Crystal  Space group  System  Method  Result  lab value
Li10AuN3  P-6m2  -  r2SCAN+rVV10  DOS effective mass of electrons mde 0.30 m₀; smallest principal value of the conduction-band effective mass tensor 0.09 m₀; heaviest principal electron mass 0.62 m₀; vertical energy gap from the conduction band edge to the next band up 1.26 eV; valence-band DOS effective mass 3.95 m₀; mh* along the lightest direction 1.26 m₀  -
monoclinic Li₂OsO₄  C2/m, No. 12  -  r²SCAN  E_form -1.59 eV per atom  -
trigonal Bi₃TeI₇  P3m1, No. 156  -  HSE06+D3  calculated minimum direct energy gap 2.63 eV; theoretical density 6.38 g/cm3; E_hull (compound itself excluded from the hull) 5 meV/atom  -
K2NiF4-type Sr₂SnO₄  I4/mmm, No. 139  -  HSE06  calculated energy band gap 4.60 eV  Sr2SnO4 (Cmce): optical gap 4.6 eV (roughly, at an unstated temperature, by optical absorption)
orthorhombic SrCaSi  Pnma, No. 62  -  HSE06  E_form -0.48 eV per atom  -
La6CdIn  Fm-3m  -  r²SCAN  theoretical density 6.75 g/cm3; E_hull (compound itself excluded from the hull) 21 meV/atom; cohesive energy 3.65 eV per atom; total density of states (TDOS) at EF 1.25 per eV per atom  -
monoclinic YCd₄O(BO₃)₃  Cm, No. 8  -  r²SCAN  E_form -2.25 eV per atom  -
monoclinic RbIn(OH)₄  C2, No. 5  -  r²SCAN  theoretical density 4.02 g/cm3; E_hull (compound itself excluded from the hull) 25 meV/atom; cohesive energy 3.77 eV per atom  -
tetragonal ThSbN  P4/nmm, No. 129  -  r2SCAN+rVV10, for the best-conducting or the mean polarisation  energy of the lowest-lying plasmon mode for the most conducting or the mean polarization 14.76 eV  -
ThSi2-type YSi₂  I4₁/amd, No. 141  -  r²SCAN  flat-surface solar absorptance 32 %; Q_LSP (−ε′/ε″) at 633 nm 0.57; reflectance at 633 nm 66 %; reflectance difference between polarizations at 633 nm 14 points; ratio of the second-largest to the largest principal plasma energy 0.82  -
cubic Cs₂NaCeCl₆  Fm3̄m, No. 225  -  r2SCAN+rVV10  calculated energy band gap 1.20 eV  Cs2NaCeCl6 (Fm-3m): optical gap 3.52 eV (nanostructure, UV-vis absorption)
rhombohedral CaGaAlAs₂  R3m, No. 160  temperature: 300, grain: 50  r2SCAN+rVV10  r2SCAN Boltzmann-transport lattice thermal conductivity κl along the best-conducting direction at 300 K 7.55 W/(m·K); isotropic average of the lattice thermal conductivity tensor at 300 K without isotopic disorder (phonon Boltzmann equation, r2SCAN meta-GGA) 7.22 W/(m·K); four-phonon (4ph) share of scattering among the phonons responsible for heat transport at 300 K from the Peierls–Boltzmann equation in r2SCAN 6 %; phonon mean free path at which the normalized cumulative κL reaches 0.5 (BTE with r2SCAN, T = 300 K) 58.9 nm; κL/κL,bulk for 50 nm grains at 300 K (r2SCAN+vdW) 49 %  -
YCuGe  P63/mmc  -  r²SCAN  theoretical density 6.52 g/cm3; E_hull (compound itself excluded from the hull) -60 meV/atom; cohesive energy 4.73 eV per atom; total density of states (TDOS) at EF 0.31 per eV per atom  -
triclinic HfBrCl₄  P1̄, No. 2  -  optB86b-vdW  net magnetic moment μ 0.00 μ_B/atom  -
Li2BeH4  Fd-3m  -  r²SCAN  calculated energy band gap 4.49 eV  -
LiMg2In  P4/mmm  -  r²SCAN  theoretical density 3.36 g/cm3; E_hull (compound itself excluded from the hull) 24 meV/atom; cohesive energy 2.03 eV per atom; total density of states (TDOS) at EF 0.34 per eV per atom  -
cubic In₇GeIrO₈  F4̄3m, No. 216  -  r²SCAN  theoretical density 7.57 g/cm3; E_hull (compound itself excluded from the hull) -25 meV/atom; cohesive energy 4.50 eV per atom  -
cubic Cs₂BeTiO₄  F4̄3m, No. 216  wavelength: 1064  crystal optics for second-harmonic generation (r2SCAN's bands, shifted to HSE06's gap)  birefringence (λ = 1064 nm) 0.000  -
orthorhombic NaBaOs₄P₄  Cmmm, No. 65  -  r²SCAN  theoretical density 8.91 g/cm3; E_hull (compound itself excluded from the hull) 36 meV/atom; cohesive energy 5.51 eV per atom; total density of states (TDOS) at EF 0.39 per eV per atom  -
LiMgRh3Zn  P-6  -  r²SCAN  theoretical density 8.12 g/cm3; E_hull (compound itself excluded from the hull) 70 meV/atom; cohesive energy 3.81 eV per atom; total density of states (TDOS) at EF 0.36 per eV per atom  -
tetragonal SrB₂C₂  I4/mcm, No. 140  -  HSE06  calculated energy band gap 0.85 eV  -
rhombohedral LaIrS₆  R3̄, No. 148  -  PBEsol  theoretical density 5.73 g/cm3  -
orthorhombic CsAcZr₂O₆  Pmma, No. 51  -  r²SCAN  theoretical density 7.14 g/cm3; cohesive energy 6.72 eV per atom  -
tetragonal Y₅Pt₄  P4₁2₁2, No. 92  -  r²SCAN  net magnetic moment μ 0.00 μ_B/atom  -